DFT results

VMo2C2 in R-3m; r2SCAN; B$_0$: 293 GPa
HgTaS2 in P-6m2; Meep, on r2SCAN+rVV10; contrast for dense lines and spaces on the mask: 99.0 %; two-pitch best-focus delta of the mask: 6.5 nm
uzonite (As$_4$S$_5$), (10-1) surface; r2SCAN+rVV10; E$_{vac}$ − E$_{VBM}$: 6.20 eV
trigonal MnRuAl$_3$ in #156; Meep, on r2SCAN; contrast for dense lines and spaces on the mask: 93.9 %; two-pitch best-focus delta of the mask: 7.2 nm
rhombohedral Bi$_2$MnTiO$_6$ in #146; r2SCAN+U; net magnetic moment μ: 0.00 μB per atom
CuAlS2 in P-4m2, (112) surface; r2SCAN; specific surface energy: 0.63 J/m²
NaFePdO4 in P2/m; r2SCAN+U; B$_0$: 83 GPa
rhombohedral Zn$_4$GaSbTe$_4$ in #160; HSE06+D3; ΔH$_f$: -0.45 eV/atom
tetragonal Be$_4$Si in #87; r2SCAN; D$_{calc}$: 2.23 g/cc; energy above the convex hull of competing phases: 307 meV per atom; energy of cohesion: 3.67 eV/atom; DOS at the Fermi level: 0.30 per eV per atom
orthorhombic Cs$_2$Hg$_2$ZnTe$_4$ in #72; r2SCAN+rVV10; B$_0$: 22 GPa
orthorhombic Pd$_2$Ga in #62, (112) surface; r2SCAN; specific surface energy: 1.50 J/m²
rhombohedral Cu$_9$Au$_5$ in #166, (0001) surface; r2SCAN; specific surface energy: 0.96 J/m²
monoclinic Lu$_2$MgTiO$_6$ in #14; HSE06; computed minimum vertical gap between the valence and conduction bands: 5.16 eV
tetragonal LiCdInP$_2$ in #115; r2SCAN; B$_0$: 62 GPa
luzonite-type In$_{0.25}$Ga$_{0.75}$N; Slack's formula on r2SCAN's elastic constants; κ$_L$ (Slack, 300 K): 16.4 W/m-K [expt.: In0.25Ga0.75N (alloy, P63mc): thermal conductivity = 2.8 W/(m K) (film, 608 nm, 295 K, time-domain thermoreflectance)]
tetragonal LiNi$_4$H$_5$ in #87; r2SCAN; net magnetic moment μ: 0.00 μB per atom
trigonal YSc$_2$Al$_9$ in #164; r2SCAN; D$_{calc}$: 3.29 g/cc; energy above the convex hull of competing phases: 21 meV per atom; energy of cohesion: 4.17 eV/atom; DOS at the Fermi level: 0.32 per eV per atom
hexagonal Na$_3$BSe$_3$ in #176, (10-10) surface; r2SCAN; specific surface energy: 0.28 J/m²
trigonal CuZn$_2$Te$_2$I in #156; r2SCAN; D$_{calc}$: 5.63 g/cc; energy above the convex hull of competing phases: 47 meV per atom; energy of cohesion: 2.54 eV/atom
tetragonal Li$_4$Ge$_9$O$_{20}$ in #88; r2SCAN+U; modulus of elasticity in shear: 44.3 GPa; E: 107 GPa
orthorhombic SrIr$_2$O$_4$ in #62; a learned potential, at 300 K with vibrations, on a structure that the potential relaxed and DFT didn't; volume at 300 K from a machine-learned potential including vibrational effects: 11.67 Å³ per atom
La7Mo7O30 in R-3; r2SCAN+DMFT at 600 K with no U on the anions; DMFT absorption onset (α = 5 μm⁻¹) in the insulating state: 1.3 eV; share of incident solar energy absorbed by a 200 nm thin film in DMFT: 29 %; DMFT absorption coefficient at 633 nm: 0.9 per μm; reflectance at a wavelength of 633 nm from dynamical mean-field theory: 16 %
tetragonal Pb$_4$MgS$_5$ in #87; r2SCAN, of the electrons alone, at long wavelengths; refractive index n: 3.296; birefringence magnitude: 0.177
cubic FeZrTe in #216; r2SCAN; mean atomic volume: 18.5 Å³ per atom
cubic MgAlTi$_6$N$_8$ in #225; r2SCAN; D$_{calc}$: 4.99 g/cc; energy above the convex hull of competing phases: 55 meV per atom; energy of cohesion: 6.25 eV/atom; DOS at the Fermi level: 0.27 per eV per atom
trigonal Sb$_2$Te in #164; r2SCAN+rVV10, from the Fermi surface; average plasma frequency: 9.01 eV
rhombohedral Zr$_2$Se$_3$ in #148; r2SCAN+rVV10; mean atomic volume: 23.4 Å³ per atom
monoclinic P$_2$O$_5$ in #15, temperature: 300, grain: 20; r2SCAN; lattice thermal conductivity along the most conductive direction at 300 K (BTE, r2SCAN): 28.87 W/m-K; isotopically pure average lattice thermal conductivity at 300 K (r2SCAN, BTE): 21.71 W/m-K; Γ$_{4ph}$/Γ$_{total}$ of heat-carrying phonons at 300 K (r2SCAN, BTE): 8.6 %; phonon mean free path at 50% cumulative lattice thermal conductivity at 300 K (BTE, r2SCAN): 36.8 nm; lattice thermal conductivity κ$_a$ at 300 K from r2SCAN BTE calculations: 16.89 W/m-K; lattice thermal cond. κ$_{latt}$ ∥ b (T = 300 K, r2SCAN, Boltzmann eq.): 19.77 W/m-K
RbK3O in Pmma; PBEsol; D$_{calc}$: 1.38 g/cc; DOS at the Fermi level: 0.44 per eV per atom
Ba6PdPt2 in P-3m1; r2SCAN+rVV10; net magnetic moment μ: 0.00 μB per atom
Li6Mg3CrGe2O12 in Pm; r2SCAN+U, with HSE06's ε∞; static ε$_r$: 6.3
hexagonal YAlSi in #187, (11-22) surface; r2SCAN; vacuum work function: 4.00 eV